| Formula | Space group | Case | Functional | Remark | Result | measured |
|---|---|---|---|---|---|---|
| Ca3RuFeO6 | R-3c | - | PBE+U | - | highest spin moment of any atom 3.860 μ_B | - |
| MnFeBr₆ | R3 | +3.6% biaxial strain in the (0001) plane | rev-vdW-DF2 | - | highest spin moment of any atom 3.595 μ_B; strain energy 10.29 meV per atom; avg. in-plane stress (+ = tension) 1.707 GPa | - |
| CaCo6B4 | P6/mmm | - | DFT (PBE) | - | highest spin moment of any atom 0.130 μ_B | - |
| Sr2TiMnO6 | P4/mmm | +1.6% biaxial strain in the (001) plane | DFT (PBE) | not the ground state | highest spin moment of any atom 2.666 μ_B; strain energy 5.543 meV per atom; avg. in-plane stress (+ = tension) 4.820 GPa | - |
| NiZnTi₂O₆ | R3 | -3% uniaxial strain along [1-100], other dimensions held | DFT (PBEsol) | - | highest spin moment of any atom 1.477 μ_B; strain energy 10.41 meV per atom; uniaxial stress (+ tensile, − compressive) -10.77 GPa | - |
| SrFe5O8 | P4/m | - | r2SCAN meta-GGA | - | highest spin moment of any atom 3.890 μ_B | - |
| FeAlO₃ | R3̄ | - | DFT (PBE) | doubtful | highest spin moment of any atom 3.678 μ_B | - |
| Mg8CoNiO10 | P1 | - | r2SCAN meta-GGA | - | highest spin moment of any atom 2.640 μ_B | - |
| alpha′-NaV₂O₅ | - | started as Pmn21 | DFT (PBEsol) | - | highest spin moment of any atom 0.534 μ_B; structural energy difference relative to the Cmcm form -31.43 meV per atom | - |
| Mn₂Rh₃C₄ | P6₃/mmc | - | DFT (PBE) | - | highest spin moment of any atom 0.000 μ_B | - |
| RuCoNi₂Al₅ | Pmm2 | at 8 GPa | DFT (PBE) | doubtful | highest spin moment of any atom 1.090 μ_B | - |
| layered Li2MnO3 | C2/m | +0.8% uniaxial strain along [010] | PBE+U | - | highest spin moment of any atom 2.923 μ_B | unstrained Li2MnO3 (C2/m): ordered moment = 2.296 μB (single crystal, for Mn, 10 K, single-crystal neutron diffraction) |